{"compound": "Ta5C6", "space_group": "P63/mcm, #193", "system": "fixed Ta5N6 cell", "method": "GGA-PBEsol", "calculated electronic band gap [eV]": 0.00}
{"compound": "Y3Sc2AlN6", "space_group": "P2/m, #10", "method": "DFT-LDA", "calculated electronic band gap [eV]": 0.17}
{"compound": "ZnGeO3", "space_group": "C2/m, #12", "method": "GGA-PBE", "average Ge-site bond length (6 nearest neighbors) [Å]": 1.959}
{"compound": "CuAu-ordered GaSb0.5As0.5", "system": "(100) in-plane biaxial strain of +1.6%", "method": "r²SCAN", "remark": "without LO-TO splitting", "top zone-centre optical mode [cm^-1]": 239}
{"compound": "ordered Hf0.5Zr0.5O2", "space_group": "P-4m2, #115", "system": "(110) in-plane biaxial strain of +0.5%", "method": "GGA-PBE", "lattice strain Δd/d_0 of the (110) planes [%]": -0.198}
{"compound": "PdNiSi2", "space_group": "Pmn21, #31", "system": "uniaxially strained by +1% along [001], zero transverse strain", "method": "r²SCAN", "remark": "doubtful: the average over energy may be far from the value at the Fermi level itself, and can even change the other way", "average DOS within approximately ±0.2 eV of the Fermi level [states/eV per atom]": 0.281}
{"compound": "MgZnO2", "space_group": "Pmn21", "method": "WC", "mean atomic volume [Å3/atom]": 12.5}
{"compound": "AgInFe2Te4", "space_group": "I-42m, #121", "system": "(001) in-plane biaxial strain of -0.75%", "method": "GGA-PBEsol", "remark": "doubtful: the cell may not be fully relaxed", "mean nearest-neighbor separation [Å]": 2.595, "minimum distance from Fe to its nearest neighbors [Å]": 2.533, "longest Fe bond length in the first coordination shell [Å]": 2.537}
{"compound": "FePd", "space_group": "Pm-3m", "observed": "FePd (alloy, Fm-3m): saturation moment per atom = 1.685 μB (magnetic induction)", "method": "GGA-PBEsol", "remark": "not the ground state", "magnetic moment per atom [μ_B/atom]": 1.69}
{"compound": "TaNbN2", "space_group": "Fdd2", "method": "r²SCAN", "calculated electronic band gap [eV]": 0.00}
{"compound": "InGaAlP3", "space_group": "P3m1", "method": "GGA-PBEsol", "bulk elastic modulus [GPa]": 78}
{"compound": "ordered Sn0.25Ge0.5Si0.25O2", "space_group": "C2/m, #12", "method": "DFT-LDA", "hole eff. mass (directional harmonic avg.) [m0]": 1.360}
{"compound": "BiPb2NbO6", "space_group": "Pmm2, #25", "method": "GGA-PBE", "mass density [g/cm3]": 7.612, "mean nearest-neighbor separation [Å]": 2.093, "unit-cell edge length a [Å]": 3.955, "lattice parameter b [Å]": 8.047, "lattice parameter c [Å]": 5.568, "average Bi-site bond length (5 nearest neighbors) [Å]": 2.305}
{"compound": "PbZrBr6", "system": "two-dimensional crystal, +3% equibiaxial in-plane strain", "method": "rSCAN", "conduction band minimum below the vacuum level [eV]": 4.35}
{"compound": "Cr2MoO9", "space_group": "Cmmm, #65", "method": "PET-OMat-S (machine-learned potential)", "mean atomic volume [Å3/atom]": 14.3}
{"compound": "defect chalcopyrite CdIn2Se4", "space_group": "I-4", "method": "MACE-MPA-0 (machine-learned potential)", "G_H [GPa]": 13.35, "polycrystalline Young's modulus (Hill) [GPa]": 34.28, "C11 [GPa]": 35.33, "C12 [GPa]": 19.84, "C13 [GPa]": 22.14, "C33 [GPa]": 39.52}